HSE06+D3 run on Bi2O6W (space group C2/m) finished: average volume per atom = 13.4 A^3/atom; vs lab value: volume = 14.40 Å³/atom (diffraction)
r²SCAN run on MnO4Se5Th4 (space group I4/mmm) finished: modulus of rigidity = 52 GPa, modulus of elasticity in tension = 134 GPa
r2SCAN+rVV10 run on Sc2HfN3 (space group C2/m) finished: computed band-gap energy = 0.00 eV
r²SCAN run on HfO4Ti (space group P-1) finished: computed minimum direct band gap = 3.74 eV
HSE run on K3GaSe3 (space group P21/c) finished: computed band-gap energy = 3.25 eV
HSE06 with spin-orbit coupling where it matters, averaged at 300 K, over all directions run on Ca3Co4O32P8SnSr4 (space group P1), carriers: holes (remark: without spin-orbit coupling) finished: HSE06 mean hole effective mass mh* = 21.16 mₑ
HSE run on Be7Cd24O32Sn (space group Cm) finished: computed band-gap energy = 0.53 eV
HSE run on Ba3O9Se2 (space group P63/mmc) finished: computed band-gap energy = 4.10 eV
r²SCAN run on CrPt12Ti3 (space group P4/mmm) finished: density = 17.52 g/cc, ΔE vs. competing phases = -3 meV/atom, E_coh = 6.15 eV per atom, DOS at EF = 0.52 per eV per atom
r²SCAN run on Cu2Ni5Sb (space group I4/mmm) finished: magnetic moment per atom = 0.00 Bohr magnetons per atom
r²SCAN run on Tb2PdAl4Ge2 (space group I4/mmm), (100) surface finished: electron work function = 3.96 eV
r2SCANh run on La12NbO28Sb3 (space group C2/m) finished: computed band-gap energy = 4.77 eV
r²SCAN run on CuHfPd(103) (space group I4mm) finished: specific surface energy = 2.16 J/m2
r²SCAN run on Ni32B24N (space group C2), no spin finished: E_form = -0.23 eV per atom
r²SCAN run on Ti2PtN (space group Cmcm), dilute F solute finished: enthalpy of solution of F substituting for N = -2.41 eV, E_sol(F_N) at the solubility limit = 2.14 eV, volume change per F atom substituting for N = 3.4 Å3
r2SCAN+rVV10 run on K2PtCl6-type Cl6Rb2Ti finished: E_form = -2.19 eV per atom; vs lab value: formation enthalpy = -1767 kJ/mol
r²SCAN run on Al2MgS4 (space group Imma) finished: magnetic moment per atom = 0.00 Bohr magnetons per atom
r²SCAN run on LaO6ScTe (space group P-31c) finished: average volume per atom = 14.1 A^3/atom
r2SCAN+U run on Zn16NbW7O32 (space group C2) finished: magnetic moment per atom = 0.00 Bohr magnetons per atom
r²SCAN run on N9ScTi9 (space group P-1), point defect V_N⁰ finished: change in total cell magnetization due to one vacancy = 0.00 μB
r2SCAN+rVV10 run on F5NaZn2 (space group Cmcm) finished: incompressibility = 72 GPa
r2SCAN+rVV10 run on CuTeY2 (space group Cmcm) finished: density = 6.06 g/cc, ΔE vs. competing phases = 44 meV/atom, E_coh = 4.70 eV per atom, DOS at EF = 0.45 per eV per atom
r2SCAN+rVV10 run on LaNaSe2 (space group R-3m), point defect V_La⁰, La-rich conditions finished: E_f = 9.05 eV
B3LYP run on Ba7ZnW8O32 (space group P1), no spin finished: density = 5.98 g/cc